{"compound": "CoPTe", "space_group": "Pmn21", "system": "(100)-oriented surface, 7.2 Å thick film", "method": "DFT-PBEsol", "work function [eV]": 4.76}
{"compound": "Al2Ag2Sr", "space_group": "I4/mmm", "method": "DFT-r2SCAN", "calculated band gap [eV]": 0.00}
{"compound": "GaIn5F8", "space_group": "I-4", "system": "neutral gallium-on-indium antisite (GaIn) (8-fold site), 28-atom simulation cell", "method": "DFT-r2SCAN", "mean outward shift of the defect site's first shell of neighbours [Å]": -0.066, "largest shift of a host atom [Å]": 0.154}
{"compound": "AmCl3", "space_group": "P63/m", "system": "neutral vacant americium site (VAm), Cl-rich limit, 24-atom supercell", "method": "DFT-r2SCAN", "remark": "doubtful: it includes the strain energy of another functional's geometry", "formation energy [eV]": 0.58}
{"compound": "CoTiSr3BaO8", "space_group": "Amm2", "method": "DFT-PBEsol", "spin polarisation near the Fermi level [%]": -67.53, "largest spin moment on one atom [μB]": 0.684, "energy of mixing from Sr4TiCoO8 and Ba4TiCoO8 in the Cmmm structure [meV/atom]": 6.541}
{"compound": "Ni6VGe6", "space_group": "P6/mmm", "system": "(10-11)-oriented surface, 11.3 Å thick film", "method": "DFT-r2SCAN", "surface energy [J/m2]": 1.38}
{"compound": "GaRhY", "space_group": "Pnma", "system": "(010)-oriented surface, 6.4 Å thick film", "method": "DFT-HSE06", "work function [eV]": 3.51}
{"compound": "Cu2AuI2Br2", "space_group": "Cmm2", "method": "GFN1-xTB (tight binding)", "volume [Å³/atom]": 31.3}
{"compound": "tetragonal zircon BiVO4", "space_group": "I41/amd", "system": "(100) surface, 11.0 Å film", "method": "DFT-HSE06", "calculated band gap [eV]": 3.81}
{"compound": "In3CuPd12", "space_group": "P4/mmm", "system": "tin replacing indium (SnIn) (site 1 of 2), 1-in-6 replacement", "method": "DFT-r2SCAN", "lattice constant a [Å]": 4.007, "lattice constant c [Å]": 15.47, "mean distance from the doped site to its 12 nearest neighbours [Å]": 2.824, "change in volume per atom [%]": 0.062}
{"compound": "NbTaCr2C4", "space_group": "R-3m", "method": "r2SCAN+rVV10", "remark": "doubtful: it includes the strain energy of another functional's geometry", "formation energy [eV/atom]": -0.34}
{"compound": "hcp Hf", "method": "rSCAN", "calculated band gap [eV]": 0.00, "experiment": "band gap 0 eV (a metal, no gap)"}
{"compound": "orthorhombic BeSiN2", "space_group": "Pna21", "system": "(100) surface, 5.0 Å film", "method": "WC", "ionization energy [eV]": 5.62}
{"compound": "2H delafossite AlAgO2", "system": "cobalt replacing silver (CoAg), 1-in-8 replacement", "method": "DFT-PBEsol", "net spin moment of the cell [μB]": 2.002, "largest spin moment on one atom [μB]": 1.856}
{"compound": "Ca3SeC3", "space_group": "P-6m2", "method": "DFT-r2SCAN", "onset of strong absorption (10 per μm) [eV]": 2.288, "reflectance at 589 nm [%]": 24.37, "refractive index at 589 nm": 2.950, "extinction coefficient at 589 nm": 0.024, "refractive index at 193 nm": 2.069, "extinction coefficient at 193 nm": 1.492}
{"compound": "CoRh8", "space_group": "I4/mmm", "system": "(001)-oriented surface, 7.5 Å thick film", "method": "DFT-r2SCAN", "remark": "not the ground state", "density of states within about 0.2 eV of the Fermi level [states/eV per atom]": 1.462, "spin polarisation near the Fermi level [%]": -6.36, "largest spin moment on one atom [μB]": 2.200}
{"compound": "VCuK2Se4", "space_group": "Fddd", "system": "(100)-oriented surface, 4.2 Å thick film", "method": "DFT-PBEsol", "remark": "doubtful: the gap is so narrow that the bands may be crossed or inverted", "calculated band gap [eV]": 0.03}
{"compound": "SnSr6GeO2", "space_group": "Imm2", "method": "vdW-DF-cx", "remark": "doubtful: it includes the strain energy of another functional's geometry", "energy of mixing from Sr3GeO and Sr3SnO in the Imma structure [meV/atom]": 6.882}
{"compound": "MnCa2Br6", "space_group": "C2/m", "system": "free-standing 2D crystal, 1-layer slab", "method": "SCAN", "ionization energy [eV]": 6.86}
{"compound": "Pt3BaAs", "space_group": "Cmcm", "system": "(110)-oriented surface, 10.9 Å thick film", "method": "DFT-r2SCAN", "density of states within about 0.2 eV of the Fermi level [states/eV per atom]": 0.383}
{"compound": "RhLaSb2", "space_group": "P4/nmm", "system": "(100)-oriented surface, 13.1 Å thick film", "method": "DFT-HSE06", "density of states within about 0.2 eV of the Fermi level [states/eV per atom]": 0.504}
{"compound": "W4VGe2Si8", "space_group": "Fmm2", "system": "neutral germanium-on-tungsten antisite (Ge_{W}) (next to 3 Ge and 7 Si), 45-atom supercell, elemental reference states", "method": "MACE-MPA-0 (machine-learned potential)", "formation energy [eV]": 3.58}
{"compound": "Hf4SiP", "space_group": "P4/mcc", "system": "(101)-oriented surface, 8.1 Å thick film", "method": "DFT-PBEsol", "density of states within about 0.2 eV of the Fermi level [states/eV per atom]": 0.700}
{"compound": "GaCs3As2", "space_group": "C2/c", "method": "DFT-r2SCAN", "formation energy [eV/atom]": -0.59}
{"compound": "Sn2PbTe3", "space_group": "Immm", "system": "(100)-oriented surface, 6.7 Å thick film", "method": "r2SCAN+rVV10+SOC", "remark": "doubtful: it includes the strain energy of another functional's geometry", "surface energy [J/m2]": 0.53}
{"compound": "Ca2AgAu3Ge2S4Se4", "space_group": "P2", "method": "DFT-r2SCAN", "mean electron effective mass [m_e]": 0.34}
{"compound": "BiMg8", "space_group": "I4/mmm", "system": "(001)-oriented surface, 8.9 Å thick film", "method": "MS-PBEl", "remark": "doubtful", "density of states within about 0.2 eV of the Fermi level [states/eV per atom]": 0.524}
{"compound": "Al2Se3", "space_group": "Imm2", "system": "(110) surface, 14.5 Å film", "method": "HSE03", "ionization energy [eV]": 6.74}
{"compound": "Zn5S3Te2", "space_group": "Cm", "method": "DFT-HSE06", "calculated widest gap near the Fermi level [eV]": 1.126, "calculated gap between filled and empty levels [eV]": 1.126}
{"compound": "TaNbN2", "space_group": "P321", "system": "neutral Ta-on-Nb antisite (6-fold site), 36-atom cell", "method": "DFT-PBEsol", "density of states within about 0.4 eV of the Fermi level [states/eV per atom]": 0.131}
{"compound": "WFe5Si4", "space_group": "P4/mmm", "system": "(110)-oriented surface, 7.7 Å thick film", "method": "DFT-PBEsol", "mean distance to the nearest neighbour [Å]": 2.352, "distance between the film's outermost nuclei [Å]": 6.042, "shortest distance between two atoms [Å]": 2.302}
{"compound": "HfAg2Cl6", "system": "zinc replacing silver (ZnAg) in a sheet, 1-in-8 replacement", "method": "DFT-PBEsol", "substitution energy [eV]": 0.16}